TiO (P-62m) by DFT-LDA (remark: doubtful: it includes the strain energy of another functional's geometry) -> E<sub>form</sub> -3.0 eV per atom [lab value: TiO (phase not stated): formation enthalpy -542.7 kJ/mol (298.15 K)]
Y<sub>3</sub>In<sub>3</sub>AlGaN<sub>8</sub> (Cm) by DFT-LDA -> E<sub>form</sub> -0.9 eV per atom
In<sub>6</sub>Te<sub>3</sub>Se<sub>2</sub>S, 2D sheet by GGA-PBE (remark: doubtful: it includes the strain energy of another functional's geometry) -> E<sub>form</sub> -0.4 eV per atom
PdNiGeSi (P2<sub>1</sub>/m) by GGA-PBEsol -> E<sub>form</sub> -0.5 eV per atom
MnFeAs (P-62m) by SevenNet-l3i5 (machine-learned potential) -> E<sub>form</sub> -0.3 eV per atom
BiSeI (Pnma) by DFT-LDA (remark: doubtful: it includes the strain energy of another functional's geometry) -> E<sub>form</sub> -0.6 eV per atom [lab value: formation enthalpy -27.2 kcal/mol, or -0.393 eV/atom (vapour pressure measurement)]
HfZrTi<sub>3</sub>MoN<sub>6</sub> (Cm) by PBEsol+SOC (remark: doubtful: it includes the strain energy of another functional's geometry) -> E<sub>form</sub> -1.6 eV per atom
zinc-blende GaN (F-43m) by DFT-LDA -> E<sub>form</sub> -0.8 eV per atom [lab value: GaN (P63mc): formation enthalpy -160 kJ/mol (298 K, thermochemical tables)]
ordered Sn<sub>0.05</sub>Ge<sub>0.05</sub>Si<sub>0.9</sub> (Cm) by r²SCAN -> E<sub>form</sub> 0.0 eV per atom
A15 V<sub>3</sub>Si by SCAN (remark: doubtful: it includes the strain energy of another functional's geometry) -> E<sub>form</sub> -0.5 eV per atom [lab value: formation enthalpy -37 kcal/mol (A15, 298 K)]
LiSi<sub>2</sub>N<sub>3</sub> (Cmc2<sub>1</sub>) by PET-MAD-S 1.6 (machine-learned potential) -> E<sub>form</sub> -1.3 eV per atom
ordered Si<sub>0.5</sub>Ge<sub>0.25</sub>Sn<sub>0.25</sub> (P3m1) by r²SCAN -> E<sub>form</sub> 0.1 eV per atom
CaZn5 (P6/mmm) by GGA-PBE -> E<sub>form</sub> -0.2 eV per atom [lab value: formation enthalpy -138.1 kJ/mol (ξ)]
Ni2InSb (Pmn21) by GGA-PBE (remark: doubtful: it includes the strain energy of another functional's geometry) -> E<sub>form</sub> -0.1 eV per atom
CaB<sub>6</sub> (Pm-3m) by GGA-PBEsol (remark: doubtful: it includes the strain energy of another functional's geometry) -> E<sub>form</sub> -0.4 eV per atom [lab value: formation enthalpy -28.6 kcal/mol (298 K)]
MgAgLuB<sub>6</sub> (Amm2) by PET-OMAD-S (machine-learned potential) -> E<sub>form</sub> -0.1 eV per atom
3R-Nb<sub>2</sub>CS<sub>2</sub>, 2D sheet, 1 monolayer by PET-OMat-S (machine-learned potential) (remark: doubtful: it includes the strain energy of another functional's geometry) -> E<sub>form</sub> -0.9 eV per atom
AlCu (R-3m) by DFT-LDA (remark: doubtful: it includes the strain energy of another functional's geometry) -> E<sub>form</sub> -0.1 eV per atom [lab value: AlCu (C2/m): formation enthalpy -9.8 kcal/mol, or -0.212 eV/atom (298 K)]
CoBi2Se4 (R-3m) by PET-OMat-S (machine-learned potential) (remark: doubtful: it includes the strain energy of another functional's geometry) -> E<sub>form</sub> -0.2 eV per atom
3C-SiC (F-43m) by optB88-vdW (remark: doubtful: it includes the strain energy of another functional's geometry) -> E<sub>form</sub> -0.3 eV per atom [lab value: formation enthalpy -65.3 kJ/mol (cubic, beta, 298.15 K)]
ordered Hf<sub>0.5</sub>Zr<sub>0.5</sub>O<sub>2</sub> (I4<sub>1</sub>/a) by SevenNet-l3i5+D3(BJ) (machine-learned potential) -> E<sub>form</sub> -3.5 eV per atom
GaAlAs2 (Cm) by SevenNet-0+D3(BJ) (machine-learned potential) -> E<sub>form</sub> -0.4 eV per atom
InScO<sub>3</sub> (R3c) by GGA-PBE -> E<sub>form</sub> -2.5 eV per atom
ordered KI<sub>0.75</sub>Cl<sub>0.25</sub> (Im-3m) by r²SCAN -> E<sub>form</sub> -1.8 eV per atom
B2 NiAl (Pm-3m) by DFT-LDA (remark: doubtful: it includes the strain energy of another functional's geometry) -> E<sub>form</sub> -0.7 eV per atom [lab value: formation enthalpy -120 kJ/mol, or -0.64 eV/atom (thermochemical measurement)]
α-GeSe (Pnma), sheet, 1 layer by r²SCAN (remark: doubtful: it includes the strain energy of another functional's geometry) -> E<sub>form</sub> -0.1 eV per atom
Hf<sub>3</sub>SnSe<sub>8</sub> (P-3m1) by r²SCAN+rVV10 -> E<sub>form</sub> -1.2 eV per atom
GeBi2S2Te2 (R3m), sheet, 1 layer by r²SCAN+rVV10 (remark: doubtful: it includes the strain energy of another functional's geometry) -> E<sub>form</sub> -0.3 eV per atom
CoNiSi<sub>4</sub> (P4/mmm) by SevenNet-0 (machine-learned potential) -> E<sub>form</sub> -0.4 eV per atom
LiCuCl<sub>2</sub> (P3m1) by PBE+D3 (remark: doubtful: it includes the strain energy of another functional's geometry) -> E<sub>form</sub> -1.2 eV per atom
MgCdCr4Se8 (F-43m) by DFT-LDA (remark: doubtful: it includes the strain energy of another functional's geometry) -> E<sub>form</sub> -0.6 eV per atom
WC-type WN by WC (remark: doubtful: it includes the strain energy of another functional's geometry) -> E<sub>form</sub> -0.3 eV per atom [lab value: formation enthalpy -24.5 kJ/mol (δ, WC-type, 298 K)]